L10 FePt in P4/mmm, +1.5% biaxial strain in the (001) plane, other dimensions held by MEAM (force field) (remark: without LO-TO splitting) -> ω_max(Γ) 207 cm-1
Sr₃CoFe₂O₆ in P4/mmm by PET-OMat-S (machine-learned potential) (remark: without LO-TO splitting) -> ω_max(Γ) 491 cm-1
BiCrO3 in R32 by PET-OMat-S (machine-learned potential) (remark: without LO-TO splitting) -> ω_max(Γ) 587 cm-1
ordered Zr₀.₅Hf₀.₅Si₀.₅Ge₀.₅ in Pmm2 by PET-MAD-S 1.6 (machine-learned potential) (remark: without LO-TO splitting) -> ω_max(Γ) 336 cm-1
ordered AlP₀.₂₅As₀.₇₅ in P4̄3m by r²SCAN (remark: without LO-TO splitting) -> ω_max(Γ) 401 cm-1
CuInSe2 in P-4m2 by PET-OMat-S (machine-learned potential) (remark: without LO-TO splitting) -> ω_max(Γ) 198 cm-1 [lab value: CuInSe2 (I-42d): highest zone-centre phonon 212 cm⁻¹ (unpolarised far-infrared reflectivity)]
zinc-blende InSb by LDA (remark: without LO-TO splitting) -> ω_max(Γ) 180 cm-1 [lab value: highest zone-centre phonon 179.6 cm⁻¹ (zincblende, 300 K, polarized micro-Raman)]
SrAl2SnO6 in R32 by SevenNet-0 (machine-learned potential) (remark: without LO-TO splitting) -> ω_max(Γ) 754 cm-1
layered hexagonal AlN in P6₃/mmc by GGA-PBE (remark: without LO-TO splitting) -> ω_max(Γ) 682 cm-1 [lab value: AlN (F-43m): highest zone-centre phonon 646 cm⁻¹ (film, infrared spectroscopic ellipsometry)]
ordered ZnS₀.₅Se₀.₅ in P4̄m2, -1% uniaxial strain along [100] by Stillinger-Weber (force field) (remark: without LO-TO splitting) -> ω_max(Γ) 443 cm-1
NbMo in Cmmm, +2.25% shear strain between [010] and [100] by LDA (remark: without LO-TO splitting) -> ω_max(Γ) 257 cm-1
PdAu₂Cu₃Sn₂ in Pm by PET-OMat-S (machine-learned potential) (remark: without LO-TO splitting) -> ω_max(Γ) 183 cm-1